First-principles data

GaRu32Mg31P32 in Cm, #8 | r2SCAN | density: 6.00 g/cm³ | energy above competing phases: 11 meV/atom | cohesive energy: 4.49 eV/atom | states at Fermi level: 0.39 per eV per atom
Ag3Pd6Ge in P21/m, #11 | r2SCAN | bulk modulus: 141 GPa
Hf5Sn2 in Cmcm, (010) surface | r2SCAN | surface energy: 1.14 J/m2
AuBi24Sb7S48 (010) surface in P1, #1 | r²SCAN+rVV10 | surface energy: 0.30 J/m2
TiCeBa4O8 in Cmmm, #65 | r2SCAN | shear modulus: 49 GPa | Young's modulus: 128 GPa
Zn2Pt6Li in P42/mnm, #136 | r2SCAN | volume: 14.4 Å³/atom
LuRbSe2 in R-3m, #166 | r2SCAN | bulk modulus: 41 GPa
V5Ge3B (0001) surface in P63/mcm, #193 | r2SCAN | work function: 3.79 eV
NiMg7O8 (001) surface in P4/mmm, #123 | r²SCAN+U | surface energy: 1.07 J/m2
BeCdGe2As4 in I-4 | r2SCAN | shear modulus: 42 GPa | Young's modulus: 104 GPa
RuCoO4 in Cmmm, #65 | r2SCAN | shear modulus: 130 GPa | Young's modulus: 337 GPa
Sm3WO9B in P63, #173 | r2SCAN | density: 7.50 g/cm³ | energy above competing phases: -15 meV/atom
CdPb3Se4 in R-3m, #166 | r2SCAN | calculated band gap: 0.80 eV
AlNb2C MAX phase in P63/mmc, #194 | r²SCAN+rVV10 | calculated band gap: 0.00 eV; vs expt.: band gap 0 eV (a metal, no gap)
PbSeO3 in P21/m, (001) surface | r²SCAN+rVV10 | semilocal electron affinity: 2.38 eV | semilocal ionisation energy: 5.71 eV
MoZrGe in Pnma, #62 | r2SCAN | shear modulus: 97 GPa | Young's modulus: 245 GPa